We ran DFT (r2SCAN) on ThCr2Si2-type BaRh2As2 and found that its bulk elastic modulus is 82 GPa. When AgBaYTe3 (Cmcm, #63) is calculated with DFT (r2SCAN), the bulk elastic modulus is 38 GPa. We ran r²SCAN+rVV10 on Mg8O7(OH)2 (Cm, #8) and found that its bulk elastic modulus is 137 GPa. We ran r²SCAN+rVV10 on BiPd3O4 (Pm-3n, #223) and found that its bulk elastic modulus is 191 GPa. When KBS2 (C2/c, #15) is calculated with DFT (r2SCAN), the bulk elastic modulus is 24 GPa. We ran DFT (r2SCAN) on Ba2MgO3 (Cmc21, #36) and found that its bulk elastic modulus is 68 GPa. When CsCl-type RbCl is calculated with DFT (r2SCAN), the bulk elastic modulus is 21 GPa. Experiment gives it a bulk modulus of 18.2 GPa (CsCl structure, high-pressure phase, equation-of-state fit extrapolated to zero pressure, high-pressure X-ray diffraction). When ThB4 (P4/mbm, #127) is calculated with DFT (r2SCAN), the bulk elastic modulus is 204 GPa. We ran DFT (r2SCAN) on Hf2W3Re (P63/mmc) and found that its bulk elastic modulus is 243 GPa. We ran r²SCAN+rVV10 on Li4SrCaSi2 (R-3m, #166) and found that its bulk elastic modulus is 41 GPa. We ran DFT (r2SCAN) on ZrTi2O (Cmmm, #65) and found that its bulk elastic modulus is 152 GPa. When AcCuSn (I41md, #109) is calculated with DFT (r2SCAN), the bulk elastic modulus is 66 GPa. When ullmannite (NiSbS) is calculated with DFT (PBE), the bulk elastic modulus is 97 GPa. When Li2EuYbH6 (P4/mmm, #123) is calculated with DFT (r2SCAN), the bulk elastic modulus is 52 GPa. When antiperovskite Ti3AlC is calculated with DFT (r2SCAN), the bulk elastic modulus is 163 GPa. As measured, it has a bulk modulus of 140.4 GPa (powder). When Mo2CdAs2 (R-3, #148) is calculated with r²SCAN+rVV10, the bulk elastic modulus is 78 GPa. We ran DFT (r2SCAN) on ScAu4Sn4 (P3m1, #156) and found that its bulk elastic modulus is 84 GPa. We ran DFT (r2SCAN) on Pt2CoGa (I4/mmm) and found that its bulk elastic modulus is 213 GPa. When cubic Li2S is calculated with DFT (r2SCAN), the bulk elastic modulus is 42 GPa. Experiment gives it a bulk modulus of 41 GPa. When EuPt2 (P63/mmc, #194) is calculated with DFT (r2SCAN), the bulk elastic modulus is 143 GPa. We ran r²SCAN+rVV10 on SrMgScF7 (Cmc21, #36) and found that its bulk elastic modulus is 66 GPa. We ran DFT (r2SCAN) on NiZnGe (P4/mbm, #127) and found that its bulk elastic modulus is 131 GPa. When ZrRuGa (P-62m) is calculated with DFT (PBE), the bulk elastic modulus is 156 GPa. When LuCu2 (Imma, #74) is calculated with DFT (PBE), the bulk elastic modulus is 91 GPa. We ran DFT (r2SCAN) on CeFe2B2C (I4/mmm, #139) (without spin polarization) and found that its bulk elastic modulus is 215 GPa. When W6FeP2 (P-4m2) (no spin) is calculated with DFT (r2SCAN), the bulk elastic modulus is 289 GPa. When ZrSiTe (P4/nmm, #129) is calculated with DFT (r2SCAN), the bulk elastic modulus is 40 GPa. In experiments on it, the bulk modulus is 40.9 GPa (single crystal, high-pressure single-crystal X-ray diffraction). When HfFe2P2 (I4/mmm, #139) is calculated with DFT (r2SCAN), the bulk elastic modulus is 232 GPa. When SrIr2SnSi (P4/nmm) is calculated with DFT (r2SCAN), the bulk elastic modulus is 140 GPa. We ran DFT (r2SCAN) on VRe2Al (Fm-3m, #225) and found that its bulk elastic modulus is 274 GPa. When EuPdGa (Pnma, #62) is calculated with DFT (r2SCAN), the bulk elastic modulus is 74 GPa. When lautite (CuAsS) is calculated with DFT (r2SCAN), the bulk elastic modulus is 76 GPa.